Computed values

According to DFT-PBEsol, Nb10ReNi (space group I4/mmm) has a volume of 16.7 Å³ per atom.

According to PET-OMat-S (machine-learned potential), ordered Cd0.25Zn0.75Se0.5Te0.5 (space group R3m) ([11-20] axis strained uniaxially by +1.5%) has a volume of 28.3 Å³ per atom.

In the lab, WS2 (P63/mmc) at ambient pressure shows a volume of 17.68 Å³/atom (diffraction). According to r2SCAN+D3(BJ), 2H-WS2 (space group P63/mmc) (at 2 gigapascals) has a volume of 17.3 Å³ per atom.

At the r2SCAN+SOC level, SrPtGe3 (space group I4mm) ([001] axis strained uniaxially by +2.4%) shows a volume of 20.7 Å³ per atom.

According to DFT (LDA), ordered In0.2Sc0.2Al0.6N (space group R3m) ([0001] axis strained uniaxially by +2.4%) has a volume of 12.1 Å³ per atom.

In experiments on Cu2HgSnSe4 (I-42m), the volume is 24.25 Å³/atom (diffraction). At the DFT-r2SCAN level, stannite-type Cu2HgSnSe4 shows a volume of 24.7 Å³ per atom.

At the MACE-MPA-0 (machine-learned potential) level, Nb4Pt (space group Fmmm) shows a volume of 17.6 Å³ per atom.

According to rVV10, Ti3SSe3Te2 (space group P3m1) has a volume of 23.9 Å³ per atom.

At the DFT-r2SCAN level, ordered Al2Sn0.5Si0.5S (space group I-4) shows a volume of 23.2 Å³ per atom.

According to optB86b-vdW, AlB3N4 (space group P-4m2) has a volume of 7.0 Å³ per atom.

According to DFT-PBEsol, Sc2PdAu3 (space group P4mm) has a volume of 17.5 Å³ per atom.

At the DFT-HSE06 level, Ba2MgIn3 (space group Cm) shows a volume of 33.1 Å³ per atom.